Computed values

SrSiO3 [R-3m]
functional: PBEsol
cell volume per atom: 10.7 A^3/atom
experiment: SrSiO3 (C2/c): volume = 14.92 Å³/atom (293 K, diffraction)

NbAsSe5, atomically thin sheet
functional: PBEsol
remark: doubtful: the k-mesh, or the interpolation on it, may be too coarse
work function Φ: 4.75 eV

Rb2TcBr2I4 [C2/m]
functional: r2SCAN
E_f: -1.05 eV atom⁻¹

In2NAs (110) surface [Pmc21], 13.5-Å-thick slab
functional: HSE06
computed minimum direct band gap: 0.916 eV

VMoTaO6 (101) surface [P-421m], 8.3-Å-thick slab
functional: WC
remark: doubtful: it includes the strain energy of another functional's geometry
γ_surf: 1.77 J/m^2

YScNb2O8 [I-4]
functional: r2SCAN
cell volume per atom: 11.7 A^3/atom

LaYCu2 [Fm-3m]
functional: PET-OMat-S (machine-learned potential)
remark: without LO-TO splitting
highest optical phonon frequency at Γ: 126 1/cm

KAsSeO6 (11-20) surface [P312], 7.3-Å-thick slab
functional: MS-B86bl
ionization energy: 7.09 eV

Y2ScGa9 [P4/mmm], substitutional terbium impurity at the yttrium site (TbY), substitution level 1/4
functional: PBEsol
a-axis lattice constant: 4.149 angstrom
lattice constant c: 12.48 angstrom
average nearest-neighbor distance at the 12-coordinate dopant site: 2.951 angstrom
volumetric strain based on volume per atom: -0.386 %

Y3Pd2Cu [P-3m1], substitutional silver impurity at the palladium site (AgPd) (site 3 of 3), substitution level 1/12
functional: PBEsol
substitutional energy: 1.08 eV

Ag4Cu [C2/c]
functional: MS-PBEl
near-Fermi-level density of states (DOS, window half-width ≈ 0.2 eV): 0.260 states/eV per atom

Pt7Ni2, (11-20) thin film, slab thickness ca. 7 Å, Miller indices {211} in the underlying cubic lattice, Pd substitution at the outermost Pt positions
functional: PBEsol
near-Fermi-level density of states (DOS, window half-width ≈ 0.2 eV): 1.830 states/eV per atom
spin polarisation of the electronic states near the Fermi level: -33.20 %
largest atomic spin magnetic moment: 0.875 μ_B